Calculations on Y<sub>3</sub>MnAl<sub>3</sub>SiGe [P-6] (moments aligned ferromagnetically) with WC yield a density of electronic states g(E) within roughly 0.4 eV on either side of the Fermi level of 0.507 states/eV per atom, an electron spin polarization in an energy window around E<sub>F</sub> of -47.32 % and a highest spin moment of any atom of 2.011 Bohr magnetons.

Calculations on PtNi<sub>4</sub> [I4/mmm] (moments aligned ferromagnetically) with HSE06 (remark: doubtful: the cell isn't fully relaxed) yield a density of electronic states g(E) within roughly 0.4 eV on either side of the Fermi level of 0.508 states/eV per atom, an electron spin polarization in an energy window around E<sub>F</sub> of -57.10 % and a highest spin moment of any atom of 1.134 Bohr magnetons.

Calculations on NbMo3S2Se6 [P-6m2] with GFN1-xTB (tight binding) (remark: doubtful: it relaxed to a cell whose proportions differ from the given one's by over 8%) yield a density of electronic states g(E) within roughly 0.4 eV on either side of the Fermi level of 0.304 states/eV per atom.

With r²SCAN+D3(BJ), we obtain for HfTaW<sub>6</sub>S<sub>12</sub>Se<sub>4</sub> [Imm2] a density of electronic states g(E) within roughly 0.4 eV on either side of the Fermi level of 0.163 states/eV per atom.

With LDA, we obtain for C<sub>6</sub>GeSi<sub>5</sub> [P3m1] a density of electronic states g(E) within roughly 0.4 eV on either side of the Fermi level of 0.129 states/eV per atom.

With HSE06, we obtain for Ge<sub>3</sub>Sc<sub>2</sub>Se<sub>3</sub>Te<sub>3</sub> [R3m] a density of electronic states g(E) within roughly 0.4 eV on either side of the Fermi level of 0.127 states/eV per atom.

Calculations on SrPdFeP<sub>2</sub> [F222] with PBEsol yield a density of electronic states g(E) within roughly 0.4 eV on either side of the Fermi level of 0.562 states/eV per atom and a highest spin moment of any atom of 1.856 Bohr magnetons.

Calculations on CaCoRuGe2 [F222] (F222 order) with rev-vdW-DF2 yield a density of electronic states g(E) within roughly 0.4 eV on either side of the Fermi level of 0.540 states/eV per atom.

Calculations on InBi<sub>4</sub>Se<sub>7</sub> [P-3m1] (under biaxial strain of +1% in the (0001) plane) with rVV10 (remark: doubtful: the average over energy may be far from the value at the Fermi level itself, and can even change the other way) yield a density of electronic states g(E) within roughly 0.4 eV on either side of the Fermi level of 0.248 states/eV per atom.

With r2SCAN, we obtain for LaCe<sub>2</sub>Fe<sub>3</sub>Ge<sub>9</sub> [Fmm2] a density of electronic states g(E) within roughly 0.4 eV on either side of the Fermi level of 1.125 states/eV per atom.

With BEEF-vdW, we obtain for La4CoPdSn8 [Cm] a density of electronic states g(E) within roughly 0.4 eV on either side of the Fermi level of 0.610 states/eV per atom.

With LDA, we obtain for TiV<sub>3</sub>Co<sub>4</sub>Ge<sub>4</sub> [Pm] a density of electronic states g(E) within roughly 0.4 eV on either side of the Fermi level of 0.882 states/eV per atom.

Calculations on ordered NbTe<sub>0.25</sub>S<sub>1.75</sub> [P3m1] (+1.12% [11-20]/[0001] shear strain) with GFN1-xTB (tight binding) (remark: doubtful: it relaxed to a cell whose proportions differ from the given one's by over 8%) yield a density of electronic states g(E) within roughly 0.4 eV on either side of the Fermi level of 0.890 states/eV per atom, a strain-induced change in total energy of -24.16 meV atom⁻¹ and a τ of 0.097 GPa.

With HSE12, we obtain for FePdSb [P4/nmm] (parallel spins) a density of electronic states g(E) within roughly 0.4 eV on either side of the Fermi level of 0.313 states/eV per atom, an electron spin polarization in an energy window around E<sub>F</sub> of -18.99 % and a highest spin moment of any atom of 3.297 Bohr magnetons.

Calculations on Hf<sub>2</sub>ZrNbS<sub>8</sub> [P3m1] (at p = 8 GPa) with vdW-DF-cx yield a density of electronic states g(E) within roughly 0.4 eV on either side of the Fermi level of 0.244 states/eV per atom.

With HSEsol, we obtain for Sc<sub>2</sub>Cu<sub>2</sub>S<sub>5</sub> [P4<sub>2</sub>/m] a density of electronic states g(E) within roughly 0.4 eV on either side of the Fermi level of 0.225 states/eV per atom.

With r2SCAN, we obtain for Sr<sub>3</sub>MnFeO<sub>7</sub> [Cmmm] a density of electronic states g(E) within roughly 0.4 eV on either side of the Fermi level of 0.107 states/eV per atom, a highest spin moment of any atom of 3.247 Bohr magnetons and an energy difference ΔE with respect to the I4mm ordered configuration of 0.850 meV atom⁻¹.

Calculations on Hf<sub>4</sub>Zn<sub>2</sub>Sn<sub>5</sub> [P2/m] with r2SCAN yield a density of electronic states g(E) within roughly 0.4 eV on either side of the Fermi level of 0.524 states/eV per atom.

Calculations on dichromium boride [Fddd] (+3% [100] uniaxial strain) with HSE06 yield a density of electronic states g(E) within roughly 0.4 eV on either side of the Fermi level of 0.478 states/eV per atom, a strain-induced change in total energy of 12.09 meV atom⁻¹ and a longitudinal stress in uniaxial tension (+) or compression (−) of 13.96 GPa.

Calculations on Cd<sub>8</sub>S<sub>3</sub>Se<sub>4</sub>Te [P4/mmm] with HSE06 yield a density of electronic states g(E) within roughly 0.4 eV on either side of the Fermi level of 0.042 states/eV per atom.

Calculations on Pt<sub>3</sub>PdSe<sub>8</sub> [R-3m] (+1.8% [11-20]/[0001] shear strain) with r²SCAN+D3(BJ) yield a density of electronic states g(E) within roughly 0.4 eV on either side of the Fermi level of 0.132 states/eV per atom, a strain-induced change in total energy of 0.178 meV atom⁻¹ and a τ of 0.135 GPa.

Calculations on Ca<sub>3</sub>Cu<sub>2</sub>O<sub>4</sub>Cl<sub>2</sub> [I4/mmm] (under biaxial strain of +2% in the (100) plane) with LAK yield a density of electronic states g(E) within roughly 0.4 eV on either side of the Fermi level of 0.144 states/eV per atom.

With AM05, we obtain for Ag3CuBr8 [R-3m] a density of electronic states g(E) within roughly 0.4 eV on either side of the Fermi level of 0.936 states/eV per atom.

With vdW-DF2, we obtain for IrSn [P21/c] (remark: doubtful: the average over energy may be far from the value at the Fermi level itself, and can even change the other way) a density of electronic states g(E) within roughly 0.4 eV on either side of the Fermi level of 0.281 states/eV per atom.

Calculations on ZrW<sub>2</sub>MoSe<sub>3</sub>S<sub>5</sub> [Pm] (+1% [100] uniaxial strain) with GAM yield a density of electronic states g(E) within roughly 0.4 eV on either side of the Fermi level of 0.296 states/eV per atom.

With HSEsol, we obtain for NpGa<sub>3</sub> [P4/mmm] (+1.5% [110] uniaxial strain) (remark: not the ground state) a density of electronic states g(E) within roughly 0.4 eV on either side of the Fermi level of 0.342 states/eV per atom and a highest spin moment of any atom of 3.511 Bohr magnetons. Experimentally, unstrained NpGa3 (Pm-3m) has an ordered moment of 1.56 μB (polycrystal, for Np, 237Np Mössbauer hyperfine field).

With r2SCAN, we obtain for Ni<sub>2</sub>Cu<sub>7</sub>Sn<sub>3</sub> [P3m1] a density of electronic states g(E) within roughly 0.4 eV on either side of the Fermi level of 0.299 states/eV per atom.

With HSE06, we obtain for TaCo [Pmma] a density of electronic states g(E) within roughly 0.4 eV on either side of the Fermi level of 0.639 states/eV per atom.

With HSE06+D3(BJ), we obtain for NbW<sub>3</sub>Se<sub>8</sub> [Pmm2] a density of electronic states g(E) within roughly 0.4 eV on either side of the Fermi level of 0.183 states/eV per atom.

With PBEsol, we obtain for Hf<sub>2</sub>ZrW<sub>3</sub>N<sub>6</sub> [P-62m] a density of electronic states g(E) within roughly 0.4 eV on either side of the Fermi level of 0.212 states/eV per atom.

With rev-vdW-DF2, we obtain for Hf<sub>4</sub>TiSe<sub>5</sub>Te<sub>5</sub> [P3m1] (-1.5% [1-100] uniaxial strain) a density of electronic states g(E) within roughly 0.4 eV on either side of the Fermi level of 0.331 states/eV per atom, a strain-induced change in total energy of 1.803 meV atom⁻¹ and a longitudinal stress in uniaxial tension (+) or compression (−) of -1.315 GPa.

With WC, we obtain for ScTi<sub>5</sub>N<sub>6</sub> [C2/m] a density of electronic states g(E) within roughly 0.4 eV on either side of the Fermi level of 0.386 states/eV per atom.